We ran PBEsol on Ti2SrBaO6 (space group R3m) ((0001) biaxial strain, ε = -2%) and found that its reciprocal of the direction-averaged inverse hole effective mass is 1.130 m₀, its E(ε) − E(0) is 11.91 meV atom⁻¹ and its average in-plane stress (tensile positive) is -7.732 GPa.
When Mn3O4 (space group Fdd2) (-2.4% [001] uniaxial strain) is calculated with PBEsol (remark: doubtful), the reciprocal of the direction-averaged inverse hole effective mass is 2.546 m₀.
When YGa2InN4 (space group P-42m) is calculated with LDA, the reciprocal of the direction-averaged inverse hole effective mass is 1.576 m₀.
When Bi2YO4Cl (space group P4/mmm) is calculated with revTPSS, the reciprocal of the direction-averaged inverse hole effective mass is 0.954 m₀.
When a sheet of MoW2S6 (under an in-plane biaxial strain of -1%) is calculated with PBEsol, the reciprocal of the direction-averaged inverse hole effective mass is 0.488 m₀, the E(ε) − E(0) is 3.593 meV atom⁻¹ and the mean in-plane stress (σ_xx + σ_yy)/2 (negative in compression) is -1.890 N/m.
We ran PBE on Li2TaNbO6 (space group R-3) (+1.6% uniaxial strain along [1-100]) (remark: doubtful) and found that its reciprocal of the direction-averaged inverse hole effective mass is 1.886 m₀.
When GeSiO4 (space group P-6m2) (at 4 GPa) is calculated with r2SCAN (remark: doubtful), the reciprocal of the direction-averaged inverse hole effective mass is 1.835 m₀.
When GaAlN2 (space group Pmn21) is calculated with WC, the reciprocal of the direction-averaged inverse hole effective mass is 0.578 m₀.
When rock-salt RbH (space group Fm-3m) is calculated with r2SCAN, the reciprocal of the direction-averaged inverse hole effective mass is 0.928 m₀.
In the lab, WS2 (single layer, P63/mmc) shows a hole mass of 0.39 m_e (monolayer, film, 300 K, parabolic fit of ARPES bands). When WS2 (space group P63/mmc) (+3.6% biaxial strain in the (0001) plane, other dimensions held) is calculated with PBE+D3(BJ), the reciprocal of the direction-averaged inverse hole effective mass is 0.566 m₀, the E(ε) − E(0) is 39.56 meV atom⁻¹ and the average in-plane stress (tensile positive) is 9.563 GPa.
We ran r2SCAN on AlNaK2F6 (space group Fm-3m) ((111) biaxial strain, ε = -2%) (remark: doubtful) and found that its reciprocal of the direction-averaged inverse hole effective mass is 3.502 m₀.
When PdCs2F6 (space group Fm-3m) is calculated with SCAN, the reciprocal of the direction-averaged inverse hole effective mass is 5.180 m₀.
When GeHfN2 (space group R-3m) is calculated with PBE (remark: doubtful: the gap is so narrow that the bands may be inverted), the reciprocal of the direction-averaged inverse hole effective mass is 0.248 m₀.
We ran WC on InGa2P2As (space group I-4m2) and found that its reciprocal of the direction-averaged inverse hole effective mass is 0.089 m₀.
We ran PBE on a sheet of ZrPI (+1% biaxial strain in its plane) and found that its reciprocal of the direction-averaged inverse hole effective mass is 0.351 m₀.
We ran PBE on GaInO3 (space group Cm) (+0.8% [001] uniaxial strain) and found that its reciprocal of the direction-averaged inverse hole effective mass is 1.944 m₀.
When YGa2N3 (space group P-3m1) (on the lattice of YSc2N3) is calculated with LDA, the reciprocal of the direction-averaged inverse hole effective mass is 0.638 m₀.
When MnMgS2 (space group R3m) is calculated with LDA (remark: not the ground state), the reciprocal of the direction-averaged inverse hole effective mass is 0.435 m₀ and the maximum local spin moment is 4.700 μ_B.
We ran PBEsol on tetragonal rutile SnO2 ((110) biaxial strain, ε = +1.5%) and found that its reciprocal of the direction-averaged inverse hole effective mass is 1.423 m₀, its E(ε) − E(0) is 7.869 meV atom⁻¹ and its average in-plane stress (tensile positive) is 7.038 GPa.
We ran PBE on Ge5SSeTe3 (space group Cm) (+3% uniaxial strain along [010]) and found that its reciprocal of the direction-averaged inverse hole effective mass is 0.210 m₀, its E(ε) − E(0) is 4.576 meV atom⁻¹ and its longitudinal stress in uniaxial tension (+) or compression (−) is 1.976 GPa.
When VTaO5 (space group Pm) (lattice fixed to that of TaNbO5) is calculated with r2SCAN, the reciprocal of the direction-averaged inverse hole effective mass is 2.690 m₀.
When Mg3PbS4 (space group R3m) is calculated with PBE (remark: doubtful), the reciprocal of the direction-averaged inverse hole effective mass is 2.280 m₀.
We ran PBE on Pb2ZrHfSe6 (space group Cm) and found that its reciprocal of the direction-averaged inverse hole effective mass is 0.455 m₀.
When AlInGa2S6 (space group R3) (+2.4% biaxial strain in the (0001) plane) is calculated with PBEsol, the reciprocal of the direction-averaged inverse hole effective mass is 0.654 m₀, the E(ε) − E(0) is 12.01 meV atom⁻¹ and the average in-plane stress (tensile positive) is 4.251 GPa.